Compound, Space group, Case, measured, Theory, Remark, Result
strontium calcium tungsten oxide Sr2CaWO6, "P2_1/c, no. 14", -, "band gap 3.51 eV (double perovskite, powder, optical gap quoted from earlier work)", mBEEF, -, calculated widest DOS gap near the Fermi level EF 3.627 eV; calculated gap between the highest occupied and lowest unoccupied levels 3.627 eV
BaV2F6, P-31m, "(11-20) surface, 11.0 Å film", -, HISS, not the ground state, maximum atom-resolved spin moment 2.465 μB
Zr-Ti-Ni compound Zr2TiNi, "P4mm, no. 99", "(110) surface plane, 4.4 Å thin film", -, r2SCAN meta-GGA, -, mean nearest-neighbour distance 2.497 Å; film thickness measured between the outermost atomic centers 2.255 Å; shortest interatomic distance 2.306 Å
Ru-Ni-Cu-Al compound RuNiCuAl2, "I4mm, no. 107", "(110) surface plane, 4.2 Å thin film", -, HSE06 hybrid DFT, doubtful: it includes the strain energy of another functional's geometry, specific surface energy 2.06 J/m2
ordered W0.5Mo0.5Si, "P4mm, no. 99", "neutral tungsten-on-silicon antisite defect (W_Si) (next to 2 Mo, 8 Si and 4 W), 32-atom supercell", -, DFT (PBEsol), -, density of states within about 0.4 eV of the Fermi energy 0.380 states/eV per atom
YFe4Si2, P42/mnm, "(100) surface, 7.0 Å film", -, DFT (PBEsol), -, mean nearest-neighbour distance 2.355 Å; film thickness measured between the outermost atomic centers 6.615 Å; shortest interatomic distance 2.241 Å
TaNb14Sb, P4/mmm, -, -, DFT (PBEsol), -, density of states within about 0.4 eV of the Fermi energy 1.155 states/eV per atom
V-Pd compound V2Pd3, "I4/mmm, no. 139", -, -, DFT (PBEsol), -, second-order elastic constant C33 323.8 GPa; second-order elastic constant C44 119.3 GPa; Poisson's ratio (Hill) 0.310; longitudinal wave velocity of the polycrystalline aggregate 5.798 km s⁻¹; aggregate shear-wave velocity VS 3.045 km s⁻¹; θD from elastic constants 422.8 K
cubic Laves phase ScAl2, -, -, a = 7.579 Å (MgCu2 type), r2SCAN meta-GGA, -, cell parameter a 7.555 Å
Cs2HgClBr3, "Immm, no. 71", "neutral mercury interstitial (Hg_i), pure-element reservoirs, 35-atom supercell", -, r2SCAN meta-GGA, -, formation enthalpy 0.59 eV
Fe5B2Si, "Fmmm, no. 69", "gallium replacing silicon (Ga_Si), on 1 of 4 sublattice sites", -, DFT (PBEsol), -, density of states within about 0.4 eV of the Fermi energy 0.900 states/eV per atom; spin polarisation near the Fermi level -40.66 %; total spin moment per cell 31.71 μB; maximum atom-resolved spin moment 1.929 μB
chalcopyrite MgSiP2, -, "molybdenum replacing magnesium (Mo_Mg), with 25% molybdenum", -, HSE06 hybrid DFT, -, calculated gap between the highest occupied and lowest unoccupied levels 0.623 eV